Compound & Space group & System & Functional & Remark & Atomic volume [A^3/atom] & measured \\
\hline
Li2ZnSnS4 & I-42m & +0.75% uniaxial strain along [100] & DFT (r2SCAN) & - & 21.2 & - \\
Mo₃ReS₈ & No. 187 & at 1.5 GPa & GFN1-xTB (tight binding) & doubtful: it relaxed to a cell whose proportions differ from the given one's by over 8% & 17.3 & - \\
AlInGa₂As₄ & No. 115 & uniaxial strain ∥ [110]: -1.5% & MACE-MPA-0 (machine-learned potential) & - & 25.0 & - \\
Zn2PCl & P3m1 & - & r²SCAN+D3(BJ) & - & 21.9 & - \\
NbWB₂ & No. 38 & - & MACE-MPA-0 (machine-learned potential) & - & 11.0 & - \\
Sc₂InAl₃Cu₃O₁₂ & No. 8 & - & DFT (PBEsol) & - & 10.8 & - \\
LaBiAl2O6 & R32 & - & DFT (LDA) & - & 10.6 & - \\
CaGe & No. 63 & - & DFT (LDA) & - & 23.1 & - \\
Ga₃Al₃As₅Sb & No. 156 & - & SevenNet-l3i5 (machine-learned potential) & - & 24.8 & - \\
ordered Ta₀.₅Nb₀.₅Mo & No. 12 & - & DFT (PBEsol) & - & 16.3 & - \\
bcc Mo & - & - & revPBE & - & 15.9 & volume 15.58 Å³/atom (diffraction) \\
ScGe₂SbTe₅ & No. 156 & - & rev-vdW-DF2 & - & 29.2 & - \\
AlB2-type VB₂ & - & - & PET-OMat-S (machine-learned potential) & - & 7.9 & volume 7.93 Å³/atom (295 K, diffraction) \\
cubic SrTiO₃ & - & - & PBE+U & - & 12.4 & volume 11.91 Å³/atom (diffraction) \\
Sc₂PbSnO₆ & No. 148 & - & DFT (LDA) & - & 13.6 & - \\
hexagonal La₂O₃ & No. 164 & - & MACE-MPA-0 (machine-learned potential) & - & 16.5 & La2O3 (Ia-3): volume 18.62 Å³/atom (diffraction) \\
PbHg₃SeTe₃ & No. 123 & at 3 GPa & PET-OMAD-S (machine-learned potential) & - & 26.2 & - \\
GdGa₂AlO₆ & No. 146 & uniaxial strain ∥ [0001]: +0.75% & MACE-MPA-0 (machine-learned potential) & - & 10.7 & - \\
Pb₂HfTiO₆ & No. 99 & - & MACE-MPA-0 (machine-learned potential) & - & 13.8 & - \\
Co3InSi6 & R-3m & - & DFT (PBE) & - & 14.3 & - \\
GeHf₃O₈ & No. 47 & - & DFT (PBE) & - & 12.1 & - \\
Ba₂ZrVS₆ & No. 164 & biaxially strained by +1.5% in the (112̄0) plane & DFT (PBE) & - & 24.7 & - \\
CoAg & No. 187 & - & DFT (PBEsol) & - & 13.8 & - \\
NaLiMn₄S₈ & No. 216 & biaxially strained by +1% in the (110) plane & DFT (PBEsol) & - & 17.5 & - \\